{"compound": "InAl7P3As5", "space_group": "Cm", "method": "DFT-HSE06", "calculated widest gap near the Fermi level [eV]": 2.087, "calculated gap between filled and empty levels [eV]": 2.087}
{"compound": "scheelite-type LuVO4", "space_group": "I41/a", "system": "Sb substituting for V, 1 in 4", "method": "r2SCANh+SOC", "calculated widest gap near the Fermi level [eV]": 4.064, "calculated gap between filled and empty levels [eV]": 4.064, "measured": "undoped LuVO4 (I41/amd): band gap = 3.8 eV (single crystal)"}
{"compound": "Zr3TiO8", "space_group": "#42", "system": "Bi(Zr) defect (4-fold site), 1 of 6 replaced", "method": "DD-PBE0", "calculated widest gap near the Fermi level [eV]": 2.548, "calculated gap between filled and empty levels [eV]": 1.119, "net spin moment of the cell [μB]": 1, "largest spin moment on one atom [μB]": 0.192}
{"compound": "Cs2Li4AsSb", "space_group": "Pmm2", "system": "neutral Sb vacancy, 32-atom cell", "method": "r2SCAN+D3(BJ)", "calculated widest gap near the Fermi level [eV]": 0.513, "calculated gap between filled and empty levels [eV]": 0.000}
{"compound": "Eu3B2O6", "space_group": "#167", "system": "neutral Vac(Eu) defect, 44 atoms per supercell", "method": "DFT-HSE06", "calculated widest gap near the Fermi level [eV]": 2.390, "net spin moment of the cell [μB]": 75, "largest spin moment on one atom [μB]": 6.728}
{"compound": "Ge5Si3", "space_group": "#38", "method": "DD-PBE0", "calculated widest gap near the Fermi level [eV]": 0.593, "calculated gap between filled and empty levels [eV]": 0.593}
{"compound": "pyrochlore In2Ge2O7", "system": "P(Ge) defect, 1 of 8 replaced", "method": "DFT-PBEsol", "calculated widest gap near the Fermi level [eV]": 1.166, "calculated gap between filled and empty levels [eV]": 0.000, "measured": "undoped In2Ge2O7 (C2/m): band gap = 4.43 eV"}
{"compound": "FrCrSe2", "space_group": "R3m", "method": "DFT-HSE06", "calculated widest gap near the Fermi level [eV]": 1.632, "calculated gap between filled and empty levels [eV]": 1.632, "largest spin moment on one atom [μB]": 3.271}
{"compound": "MgTl2SnTe4", "space_group": "#121", "method": "DFT-r2SCAN", "calculated widest gap near the Fermi level [eV]": 0.936, "calculated gap between filled and empty levels [eV]": 0.936}
{"compound": "HfGaF5", "space_group": "#15", "system": "Ti(Hf) defect, 1 of 4 replaced", "method": "DD-RSH-CAM", "calculated widest gap near the Fermi level [eV]": 5.299, "calculated gap between filled and empty levels [eV]": 5.299}
{"compound": "CuPbAsO4", "space_group": "#2", "system": "neutral O(i) defect, 28 atoms per supercell", "method": "DFT-r2SCAN", "calculated widest gap near the Fermi level [eV]": 1.224, "calculated gap between filled and empty levels [eV]": 0.477}
{"compound": "2H-Si", "system": "Ti(Si) defect, 1 of 36 replaced", "method": "M06-SX", "calculated widest gap near the Fermi level [eV]": 0.970, "calculated gap between filled and empty levels [eV]": 0.970, "measured": "undoped Si (4-layer polytype, P63/mmc): band gap = 1.2 eV (optical transmission)"}
{"compound": "stannite Ag2CdSnSe4", "method": "HISS", "calculated widest gap near the Fermi level [eV]": 1.230, "calculated gap between filled and empty levels [eV]": 1.230}
{"compound": "ZrBr2I2", "space_group": "#15", "method": "HSE06+D3(BJ)", "calculated widest gap near the Fermi level [eV]": 2.850, "calculated gap between filled and empty levels [eV]": 2.850}
{"compound": "MgZrIrIn", "space_group": "#216", "system": "Hg(In) defect, 1 of 8 replaced", "method": "DFT-PBEsol", "calculated widest gap near the Fermi level [eV]": 0.691, "calculated gap between filled and empty levels [eV]": 0.000}
{"compound": "LiCa2AgCl6", "space_group": "#146", "method": "DFT-HSE06", "calculated widest gap near the Fermi level [eV]": 5.360, "calculated gap between filled and empty levels [eV]": 5.360}
{"compound": "In2Ga2Al3N7", "space_group": "#160", "system": "neutral Vac(In) defect (site 1 of 2), 42 atoms per supercell", "method": "r2SCAN+rVV10", "calculated widest gap near the Fermi level [eV]": 0.320, "calculated gap between filled and empty levels [eV]": 0.320}
{"compound": "TiTcPtAl", "space_group": "#216", "system": "Ge(Al) defect, 25% Ge doping", "method": "DFT-HSE06", "calculated widest gap near the Fermi level [eV]": 0.537, "calculated gap between filled and empty levels [eV]": 0.000}
{"compound": "Tl2PdBr4", "space_group": "P4/mmm", "system": "neutral Tl-on-Pd antisite, 28-atom cell", "method": "DFT-HSE06", "remark": "doubtful", "calculated widest gap near the Fermi level [eV]": 0.837}
{"compound": "LaScO3", "space_group": "P-6m2", "system": "neutral Sc-on-La antisite, 45-atom cell", "method": "DFT-HSE06", "calculated widest gap near the Fermi level [eV]": 2.917, "calculated gap between filled and empty levels [eV]": 2.917, "measured": "undoped LaScO3 (Pnma): band gap = 6.0 eV (onset of optical conductivity)"}
{"compound": "LaHI2", "system": "neutral Vac(La) defect in a sheet, 64 atoms per supercell", "method": "HSEsol", "calculated widest gap near the Fermi level [eV]": 1.916, "calculated gap between filled and empty levels [eV]": 1.448, "net spin moment of the cell [μB]": 3}
{"compound": "Tl3TeO3F3", "space_group": "#146", "method": "DD-r2SCANH", "calculated widest gap near the Fermi level [eV]": 4.898, "calculated gap between filled and empty levels [eV]": 4.898}
{"compound": "RhBiS", "space_group": "#198", "method": "DFT-HSE06", "calculated widest gap near the Fermi level [eV]": 0.919, "calculated gap between filled and empty levels [eV]": 0.919}
{"compound": "Hf3ZrS7Se", "space_group": "P3m1", "system": "I substituting for S (site 1 of 7), 1 in 28", "method": "vdW-DF", "calculated widest gap near the Fermi level [eV]": 0.396, "calculated gap between filled and empty levels [eV]": 0.000}
{"compound": "In8PAs7", "space_group": "#8", "method": "r2SCANh", "calculated widest gap near the Fermi level [eV]": 0.715, "calculated gap between filled and empty levels [eV]": 0.715}
{"compound": "I", "space_group": "#13", "system": "neutral Cu(i) defect, 32 atoms per supercell", "method": "HSE06+D3(BJ)", "calculated widest gap near the Fermi level [eV]": 0.955, "measured": "undoped I2 (orthorhombic): band gap = 1.3 eV (approximate value)"}
{"compound": "Sn3PtS5Se3", "space_group": "Pm", "method": "M11", "calculated widest gap near the Fermi level [eV]": 5.529, "calculated gap between filled and empty levels [eV]": 5.529}
{"compound": "SrIn2P2", "space_group": "#166", "system": "As(P) defect, 1 of 14 replaced", "method": "DFT-r2SCAN", "calculated widest gap near the Fermi level [eV]": 0.603, "calculated gap between filled and empty levels [eV]": 0.603}
{"compound": "Sr3MoO6", "space_group": "P21/c", "system": "Se substituting for O (site 3 of 3), 1 in 24", "method": "DFT-PBEsol", "calculated widest gap near the Fermi level [eV]": 1.831, "calculated gap between filled and empty levels [eV]": 1.831}
{"compound": "X1-Lu2SiO5", "system": "Y(Lu) defect (site 2 of 2), 1 of 8 replaced", "method": "DD-r2SCANH", "calculated widest gap near the Fermi level [eV]": 7.847, "calculated gap between filled and empty levels [eV]": 7.847, "measured": "undoped Lu2SiO5 (C2/c): optical gap = 6.6 eV (8 K)"}
{"compound": "Ga3Se2S", "space_group": "#156", "system": "P(S) defect (site 2 of 2), 1 of 6 replaced", "method": "vdW-DF2", "calculated widest gap near the Fermi level [eV]": 0.216, "calculated gap between filled and empty levels [eV]": 0.000}
{"compound": "orthorhombic BaTiO3", "method": "r2SCAN0", "calculated widest gap near the Fermi level [eV]": 4.795, "calculated gap between filled and empty levels [eV]": 4.795, "measured": "BaTiO3 (P4mm): band gap = 3.1 eV (powder, diffuse reflectance)"}